| formula | symmetry | system | functional | theoretical minimum direct band gap [eV] | expt. |
|---|---|---|---|---|---|
| (010)-oriented Ag₃In₂BiO₆ surface | C2/m | 10.2 Å thick film | GGA-PBEsol | 1.668 | - |
| orthorhombic tantalum(V) nitride | - | - | PW91 | 1.413 | - |
| (010)-oriented In₂AlAsSb₂ surface | Imm2 | 19.8 Å thick film | r²SCAN | 0.679 | - |
| (001)-oriented zinc metastannate surface | C2/m | 11.8 Å thick film | HSE06@PBE | 3.259 | bulk ZnSnO3 (R-3): optical gap 3.7 eV (at an unstated temperature, by optical absorption) |
| AgPS₃ | C2/m | - | PBE0@PBE | 3.644 | - |
| cubic aluminum nitride | F4̄3m | - | GGA-PBE | 3.945 | AlN (F-43m): smallest direct gap 5.93 eV (film, spectroscopic ellipsometry) |
| PbZnS2 | R3m | - | GGA-PBEsol | 1.574 | - |
| MoSSe | P3̄m1 | - | PBE0@PBE | 2.199 | - |
| MoSeTe | P3̄m1 | sheet, 4-layer stack | HSE06@PBE | 1.742 | - |
| (112̄0)-oriented Ge₃Si surface | R3m | H-terminated 7.9 Å slab | LDA | 1.095 | - |
| (110)-oriented cubic indium nitride surface | - | 8.8 Å thick film | LDA | 0.576 | bulk InN (zincblende, F-43m): band gap 0.61 eV (direct) |
| 3R-molybdenum ditelluride | R3m | sheet, 4-layer stack | PBE0@PBE | 1.968 | MoTe2 (P63/mmc): smallest direct gap 1.06 eV (roughly, as the A exciton's energy, at an unstated temperature, by spectroscopic ellipsometry, on exfoliated multilayer flakes) |